DFT results

| crystal | symmetry | system | functional | remark | result | experimental value |
|---|---|---|---|---|---|---|
| Cd3ZnS3Te | Pm | -1% (010) biaxial strain | Stillinger-Weber (force field) | - | average volume per atom 25.3 Å³/atom | - |
| ScGaAl2N4 | Cmmm | +1.5% axial strain in the [100] direction | GGA-PBEsol | - | min. optical phonon freq. at Γ (imag. as negative) 162.9 cm^-1 | - |
| cinnabar (HgS) | P3221 | +0.75% axial strain in the [0001] direction | SCAN+rVV10 | - | average volume per atom 24.6 Å³/atom | unstrained HgS (P3221): volume = 23.55 Å³/atom (diffraction) |
| InGeS3 | P-31m | - | rVV10 | - | harmonic mean of the directional hole effective masses 1.113 m0; Voigt–Reuss–Hill shear modulus 16.99 GPa; E_VRH 43.80 GPa; second-order elastic constant C11 105.2 GPa; second-order elastic constant C12 34.79 GPa | - |
| Ta4Zr3TiSi4 | C2/m | - | GGA-PBEsol | - | aggregate compressional wave velocity VP 5.155 km/s; polycrystalline shear wave velocity 2.597 km/s; Debye characteristic temperature from elastic data 339.1 K | - |
| BiSbSTeSe | Cm | +1% (100) biaxial strain | r²SCAN+D3(BJ) | without LO-TO splitting | highest-frequency Γ mode without LO–TO splitting 229 cm^-1 | - |
| TaTiRu10 | Imm2 | - | GGA-PBEsol | - | D(E) averaged from about 0.4 eV below to about 0.4 eV above EF 1.033 states/eV per atom; Voigt–Reuss–Hill shear modulus 151.6 GPa; E_VRH 389.7 GPa; maximum phonon frequency at Γ (simulation cell) 257.8 cm^-1; formation energy referenced to the P-62m phases of TaRu5 and TiRu5 2.738 meV atom⁻¹; Poisson's ratio (Hill) 0.285 | - |
| PtAu2Zn | P4/mmm | - | MACE-MPA-0 (machine-learned potential) | - | bulk modulus K 154 GPa | - |
| In3Ga5Se5S3 | P3m1 | pressure: 4 GPa | rVV10 | - | theoretical energy band gap 0.44 eV | - |
| Ta8Ag | I4/mmm | - | EAM (force field) | - | Voigt–Reuss–Hill shear modulus 63.38 GPa; E_VRH 169.3 GPa; second-order elastic constant C11 228.8 GPa; second-order elastic constant C12 143.2 GPa; second-order elastic constant C13 142.2 GPa; second-order elastic constant C33 229.3 GPa | - |
| Cd2SeS | P3m1 | 4:4 superlattice | HISS | - | theoretical energy band gap 1.96 eV | - |
| Gd3GaO | Pm-3m | - | HSE06 | not the ground state; without LO-TO splitting | highest-frequency Γ mode without LO–TO splitting 344 cm^-1 | - |